Crystal  Space group  Case  experimental value  Functional  Compression modulus [GPa]
ZrSc<sub>2</sub>CaO<sub>6</sub>  P2<sub>1</sub>/c, no. 14  -  -  MACE-MPA-0 (machine-learned potential)  106
TiZrS<sub>2</sub>Se<sub>2</sub>  P3m1, no. 156  -  -  r2SCAN+rVV10  37
Al<sub>7</sub>PAs<sub>6</sub>  Imm2, no. 44  -  -  PET-OMat-S (machine-learned potential)  69
Ga<sub>4</sub>AsSb<sub>2</sub>P  Pm, no. 6  -  -  PET-OMat-S (machine-learned potential)  53
TiN  Fm-3m  on the lattice of ZrN  unstrained TiN (cubic, Fm-3m): bulk modulus 325 GPa  DFT-r2SCAN  88
Al<sub>2</sub>BAs<sub>3</sub>  P3m1, no. 156  -  -  CHGNet 0.3.0 (machine-learned potential)  63
BaSnO3  Pm-3m  on the lattice of BaPbO3  unstrained BaSnO3 (Pm-3m): bulk modulus 145.8 GPa (polycrystal, 95% dense, ultrasonic pulse-echo)  DFT (LDA)  90
Pb<sub>2</sub>SbCl  P3m1, no. 156  -  -  PET-MAD-S 1.6 (machine-learned potential)  26
chalcopyrite InAgTe<sub>2</sub>  -  -  bulk modulus 29.6 GPa (chalcopyrite)  r2SCAN+D3(BJ)  44
Sr3HfTi2O9  P-3m1  -  -  MACE-MPA-0 (machine-learned potential)  167
wurtzite AlN  -  -  bulk modulus 210 GPa (wurtzite, 300 K)  DFT-r2SCAN  212
fcc Al  -  initial structure: fcc  bulk modulus 75 GPa (293 K)  revPBE+D3(BJ)  94